Calculated properties

[r2SCAN meta-GGA] silver aluminum sulfide (P3m1), bismuth substitutional on sulfur (4-fold site), 25% Bi: mean distance from the doped site to its 4 nearest neighbours = 2.956 Å, change in volume per atom = 11.88 %
[PET-OMat-S (machine-learned potential)] (11-20) ordered GaP0.2As0.6Sb0.2 surface (R3m), 4.0 Å film: surface energy = 0.4 J/m²
[PET-MAD-S 1.6 (machine-learned potential)] Ti4Nb4Rh (I4/mmm) (remark: doubtful: the cell is unstable against strain in DFT): elastic constant C44 = 30.76 GPa, Poisson's ratio (Hill average) = 0.376, longitudinal speed of sound in a polycrystal = 5.012 km/s, transverse speed of sound in a polycrystal = 2.236 km/s, elastic Debye temperature = 292.4 K
[AM05] Ti2Au2C (titanium gold carbide) (R-3m), (10-11) face, 5.2 Å film: work function = 3.6 eV
[DFT (PBEsol)] W2MoGe2Si4 (Fmm2): density of states within about 0.4 eV of the Fermi level = 0.173 states/eV per atom
[HSEsol] (100) Ti4Nb2CN5 surface (C2/m), 9.1 Å film: calculated band gap = 0.0 eV
[vdW-DF3-opt2] (010) double perovskite Ca2AlNbO6 surface, 10.8 Å film: electron affinity = 3.2 eV
[vdW-DF2] (10-10) intermetallic Y3CuGa2Al3 surface (P-62m), 17.9 Å film: work function = 3.5 eV
[HSE06 hybrid DFT] Cs3Na3As2 (R-3m), neutral Na vacancy, 32-atom cell, from the pure elements (remark: doubtful: it includes the strain energy of another functional's geometry): formation energy = 1.2 eV
[r2SCAN meta-GGA] Ag2CdSiSSe3 (Cm): formation energy = -0.5 eV per atom
[r2SCAN50] orthorhombic magnesium germanium nitride (Pna21), beryllium substitutional on germanium, 1 in 8 (remark: doubtful): calculated widest gap near the Fermi level = 3.777 eV [experimental value: MgGeN2 (Pna21): band gap 4.28 eV (film, optical transmittance)]
[PET-OMAD-S (machine-learned potential)] ZrTaC2 (zirconium tantalum carbide) (R-3m), neutral boron at an interstitial site, 32-atom cell, from the pure elements: formation energy = 2.6 eV
[PET-MAD-S 1.6 (machine-learned potential)] (311) intermetallic PtCu3 surface (Pm-3m), 6.6 Å film: surface energy = 2.0 J/m²
[DFT-LDA] ordered SnGe1.5Si0.5N4 (R3m), neutral tin on the germanium site, 28-atom cell, from the pure elements: formation energy = 1.1 eV
[SG4] (001) SbP5 surface (P21/m), 10.8 Å film: ionization potential = 4.7 eV
[MACE-MPA-0 (machine-learned potential)] Cs2PbBrI3 (Immm): formation energy = -1.4 eV per atom
[DFT (PBEsol)] ordered PbS0.25Se0.5Te0.25 (R3m): volume = 29 Å³ per atom
[PET-OMat-S+D3(BJ) (machine-learned potential)] Cd3Zn2S3Te2 (I-4m2), (100) surface, 6.3 Å film: surface energy = 0.5 J/m²
[r2SCAN meta-GGA] BaS3 (P21212), Ca substituting for Ba (10-fold site), 1 in 8: lattice constant a = 8.384 Å, lattice constant b = 9.982 Å, lattice constant c = 5.061 Å, mean distance from the doped site to its 10 nearest neighbours = 3.176 Å, change in volume per atom = -2.483 %
[DFT (PBEsol)] orthorhombic TlO4Cl (Pnma), (001) surface, 11.2 Å film: ionization potential = 7.4 eV
[DFT (PBEsol)] (10-10) intermetallic Au2In6Sn surface (P-3m1), 12.1 Å film (remark: doubtful): density of states within about 0.2 eV of the Fermi level = 0.381 states/eV per atom
[HSE12s] Nb2PtPd9 (P4/mmm), Au substituting for Pd (site 3 of 4), 1 in 18: density of states within about 0.4 eV of the Fermi level = 0.437 states/eV per atom
[mBEEF] PdPt2Si2 (palladium platinum silicide) (P4/mbm): density of states within about 0.4 eV of the Fermi level = 0.154 states/eV per atom
[r2SCAN meta-GGA] γ-MoC (P-6m2), Al substituting for Mo, 1 in 18: substitution energy = 2.8 eV